We ran hybrid DFT (HSE06) on ZnGa2GeN4 (I-42m) and found that its calculated least direct gap is 3.04 eV. In the lab, ZnGa2GeN4 (alloy, P63mc) shows a band gap of 3.02 eV.
We ran hybrid DFT (HSE06) on elpasolite Na2LiAlH6 and found that its calculated least direct gap is 3.90 eV.